Calculated properties

Crystal	lab value	Theory	Spin moment of Ni [μB]
CdCl2-type NiI₂	ordered moment = 1.6 μB (for Ni, at 4.2 K)	LAK	1.49